First-principles data

TaS2 (R-3m), Pb substituting for Ta, 1 in 8 / r2SCAN+D3(BJ) / a-axis lattice constant 3.491 Å / c-axis length 35.38 Å / average of the 6 shortest interatomic distances from the doping site 2.655 Å / volume change per atom 5.838 %
La2PdAgGe2 (P-6m2) / WC (remark: doubtful: it includes the strain energy of another functional's geometry) / ΔHf -0.77 eV per atom
Ni3Sn2 (C2/m), Al substituting for Sn (6-fold site), 1 in 12 / r2SCAN-L / electronic density of states near the Fermi level (within about 0.4 eV) 0.549 states/eV per atom
OsBr4 (Cmmm), Sb substituting for Os, 1 in 6 / r2SCAN+rVV10 / substitutional energy -1.36 eV
tetragonal GaCr4 (I4/m), vanadium incorporated on the chromium sublattice, 8.33% V substitution / DFT (r2SCAN) / a-axis lattice constant 6.411 Å / c-axis length 2.901 Å / average of the 14 shortest interatomic distances from the doping site 2.668 Å / volume change per atom 1.116 %
tetragonal Ni5Pt3 (P4/mmm), (110) face, film 9.4 angstroms in thickness / DFT-PBEsol / electronic density of states near the Fermi level (within about 0.2 eV) 1.620 states/eV per atom / spin polarization near the Fermi level -60.83 % / maximum site-projected spin moment 0.787 μB
orthorhombic Pt2RhB (Pmmn), (100) face, film 8.3 angstroms in thickness / HSE12s (remark: doubtful: the cells may differ in a second way, such as a distortion that only some of them made, so their differences needn't come from the stated change) / work function Φ 5.27 eV
orthorhombic CrSbS3 (Pnma), (001) face, film 12.5 angstroms in thickness / DFT (LDA) / calculated Eg 0.47 eV [experimental value: bulk CrSbS3 (Pnma): band gap = 0.9 eV (resistivity against temperature)]
tetragonal W6Ta (I4/mmm), (100) face, film 4.8 angstroms in thickness / HSE03 (remark: doubtful: it includes the strain energy of another functional's geometry) / E_surf 4.35 J/m^2
Ba2ZnReO6 (Fm-3m), La substituting for Ba, 1 in 8 / DFT (r2SCAN) / net spin magnetisation per cell 5 μB / maximum site-projected spin moment 0.687 μB
Zn2CuRh3, film, in (010) orientation,, approximately 13 Å thick, {110} in cubic notation / HSEsol / work function Φ 5.03 eV
GeSiO4 (Pmmm), Cl substituting for O (next to 3 Ge), 1 in 32 / mBEEF (remark: doubtful: it includes the strain energy of another functional's geometry) / substitutional energy 7.71 eV
monoclinic AlIrO4 (P21/c) / revTPSS (remark: doubtful: it includes the strain energy of another functional's geometry) / ΔHf -1.65 eV per atom
tetragonal SnGe7C2 (I-4m2) / DFT-PBEsol (remark: doubtful) / electronic density of states near the Fermi level (within about 0.2 eV) 0.152 states/eV per atom
monoclinic VRb2F2Cl4 (C2/m), (110) face, film 11.2 angstroms in thickness / DFT-PBEsol / E_vac − E_CBM 5.08 eV
triclinic Bi2Y6Sb3Te (P-1), tungsten incorporated on the antimony sublattice (site 1 of 2), site fraction 1/9 / r2SCAN+SOC (remark: doubtful: it includes the strain energy of another functional's geometry) / substitutional energy 7.18 eV
rhombohedral BiSrO3 (R3), neutral strontium vacancy (site 1 of 2), 30 atoms/cell / DFT-PBEsol (remark: doubtful) / net spin magnetisation per cell 0.251 μB / maximum site-projected spin moment 0.042 μB
tetragonal PdMnP (P4/nmm), (100) face, film 3.6 angstroms in thickness / DFT (r2SCAN) / E_surf 1.09 J/m^2
gamma-PdCl2 (P21/c), free-standing 2D crystal, 2-layer slab / hybrid DFT (HSE06) / IP 7.63 eV
tetragonal Al5CoNb (P4/mmm), neutral niobium on the cobalt site, 28 atoms per supercell, pure elements as reference / DFT (r2SCAN) / E_f 3.48 eV
cubic Fe2CrV (F-43m), (110) face, film 8.0 angstroms in thickness / SOGGA / magnetic moment 0.76 μB per atom
tetragonal Hf5Se4 (I4/m), iodine incorporated on the selenium sublattice, site fraction 1/12 / DFT (LDA) (remark: doubtful: it includes the strain energy of another functional's geometry) / substitutional energy 1.26 eV
monoclinic Sb3As5Se12 (Pm) / rev-vdW-DF2 / ΔHf -0.15 eV per atom
trigonal ScAcTeO6 (P312), (11-20) face, film 5.4 angstroms in thickness / DFT-PBEsol / E_vac − E_CBM 4.44 eV